Simulation summary

zirconium monosulfide (ZrS) (space group P4/nmm), Sc_Zr, 1/16 substitution; DFT (LDA); DOS within ~0.4 eV of EF 0.614 states/eV per atom
HfCoNiGa (space group F4̄3m), Al_Ga, 1/8 substitution; PET-OMat-S (machine-learned potential); substitution energy E_sub -0.4 eV
fct iron platinum; PBEsol+DMFT; max. long-lived d moment (PM state) 2.672 μ_B; largest equal-time local magnetic moment of any d shell 2.872 μ_B
Hf2Sn2S5Se3 (space group P3m1), As substituting for S (site 4 of 5), 1 in 15; r²SCAN+D3(BJ); cell parameter a 3.694 Å; c 24.27 Å; mean dopant-site bond length (CN = 3) 2.670 Å; relative change in volume per atom 0.510 %
CsRb3Gd4Se8 (space group R-3m); HISS; effective mass of electrons 0.48 m_0
CaMg₈Rh₄ (space group I4/mmm), Pd_Rh, 25% Pd substitution; PBEsol+SOC (remark: doubtful: the average over energy may be far from the value at the Fermi level itself, and can even change the other way); DOS within ~0.4 eV of EF 0.464 states/eV per atom
aluminum niobate (AlNbO₄) (space group C2/c), (010) facet, 10.1 Å thick film; DFT-HSE06; computed bandgap 4.5 eV
AcCuTeO6 (space group P312), (11-20) surface, 10.4 Å film; DFT-PBEsol; surface energy 1.1 J m⁻²
Mg2ZnSi (space group Amm2), (010) surface, 5.8 Å film; HISS; DOS within ~0.2 eV of EF 0.335 states/eV per atom
Ca2Rh4InGa3 (space group C222), Ba substituting for Ca, 1 in 6; DFT-PBEsol; substitution energy E_sub 0.5 eV
Ra₂AsI (112̄0) (space group R3̄m), 9.8 Å thick film; PET-MAD-S 1.6 (machine-learned potential); surface energy 0.5 J m⁻²
LaCu₂Sb₂ (space group Cmme), P_Sb (5-fold site), 1/12 substitution; DFT-r2SCAN; substitution energy E_sub -0.5 eV
Cs₂NaMnH₆ (space group P3̄m1); DFT-PBEsol (remark: without LO-TO splitting); highest-frequency Γ mode without LO–TO splitting 1568 cm^-1
LiSr₄Fe₃O₁₂ (space group Im3̄m), V_Sr[0], cell size N_atoms = 40; PBEsol+DMFT; max. long-lived d moment (PM state) 2.691 μ_B; largest equal-time local magnetic moment of any d shell 3.014 μ_B
Pt3SeS5 (space group Cm), sheet, 2 layers; r²SCAN+rVV10 (remark: doubtful); effective mass of electrons 0.38 m_0
Sc₃Ga₃Al₂N₈ (space group P4̄), V_Al[0] (site 1 of 2), cell size N_atoms = 32; DFT-PBEsol; computed energy gap between occupied and unoccupied states 0.000 eV
L10 AuCu (space group P4/mmm); PET-OMat-S (machine-learned potential); average volume per atom 15 A^3/atom; vs experiment: volume = 14.39 Å³/atom (diffraction)
Fr₂AgBiCl₆ (space group Fm3̄m), Zn_Bi, 1/4 substitution; DFT-PBEsol (remark: doubtful: a reported test of magnetic order or of stability may not show what is said of it); substitution energy E_sub 0.7 eV
Hf4GePN2 (space group P-6m2); PET-MAD-S 1.6 (machine-learned potential); enthalpy of formation -1.4 eV/atom
Be₂Cd₂SnPb₃As₈ (space group C2); DFT-HSE06 (remark: doubtful: it includes the strain energy of another functional's geometry); enthalpy of formation -0.1 eV/atom
Nb₃VIr₄ (space group I4/mmm); BEEF-vdW; DOS within ~0.4 eV of EF 0.935 states/eV per atom
Ta3W2Mo (space group Cmmm), Ag substituting for Mo, 25% Ag; DFT-PBEsol; DOS within ~0.4 eV of EF 0.659 states/eV per atom
La₂InGe₂ (space group P4/mbm), Hg_In, 1/6 substitution; r²SCAN+SOC; DOS within ~0.4 eV of EF 0.433 states/eV per atom
TaW₅Mo₂ (space group I4/mmm); DFT-r2SCAN; cell parameter a 6.355 Å; c 6.356 Å